First-principles data

Crystal; Symmetry; Case; Method; Calculated E_gap [eV]; lab value
KRe₄As₂; Cmmm; -; DFT (r2SCAN); 0.0; -
NaAg₂PS₄; I-42m; -; hybrid DFT (HSE06); 1.6; -
AcOCl; P4/nmm; -; hybrid DFT (HSE06); 5.9; -
Rb2TcBr6; Fm-3m; -; r2SCAN+rVV10; 1.8; -
CdAl₃P₃Se; P3m1; -; DD-RSH-CAM with spin-orbit coupling; 2.8; -
WCoSi; Cmcm; -; r2SCAN+rVV10; 0.0; -
Th₂O₂NH; P-4m2; -; DFT (r2SCAN); 2.7; -
Na3As; P63cm; -; DD-r2SCANH with spin-orbit coupling; 1.1; -
RbAcS₂; P6₃/mmc; -; hybrid DFT (HSE06); 3.8; -
α-SrGeO₃; -; -; GW (G0W0@r2SCAN); 6.4; band gap 5.2 eV (optical transmission)
Mn₅O₆; C2; -; DFT (r2SCAN); 0.6; -
K₃₅PtF₃₉; P4/m; -; hybrid DFT (HSE06); 4.8; -
Pb₂CdF₆; P-62m; -; DD-RSH-CAM with spin-orbit coupling; 5.1; -
Tl₂Se; Cmc2₁; -; hybrid DFT (HSE06); 0.3; -
NaCl-type LaN; -; -; r2SCANh; 0.8; -
RaMgAcTaO₆; P4₂/mmc; -; hybrid DFT (HSE06); 5.3; -
RbTlF₄; I4₁/amd; -; DFT (PBE); 1.4; -
Cs₃As; P6₃/mmc; -; hybrid DFT (HSE06); 0.4; -
Ni₃Cr₂S₆; R-3; -; r2SCAN+rVV10; 0.8; -
NaBa4B3N6; Im-3m; -; DFT (r2SCAN); 2.6; -
PbSnO₂; P4mm; -; r2SCAN+rVV10; 0.7; -
cubic Rb₂GeF₆; -; -; DD-r2SCANH with spin-orbit coupling; 13.1; -
RbLiZnS₂; I-4m2; -; hybrid DFT (HSE06); 3.8; -
Mg₂NiMn₃O₈; C2/m; -; DFT (r2SCAN); 0.2; -
MgIn₂Se₄; C2/m; start: r²SCAN; GW (G0W0@r2SCAN); 2.4; -
Cs₂LiCoF₆; P-3m1; -; hybrid DFT (HSE06); 5.4; -
YRuO4; P2/c; -; DFT (r2SCAN); 1.2; -
Co2NbO6; P-31m; -; DFT (r2SCAN); 0.0; -
CsLiPt; P4/nmm; -; DFT (PBE); 1.0; -
double perovskite Ba₂LuOsO₆; -; -; DFT (PBE); 0.1; -
EuCN₂; Pnma; -; r2SCAN+rVV10; 0.5; -
Ta2MnB2; P4/mbm; -; DFT (PBE); 0.0; -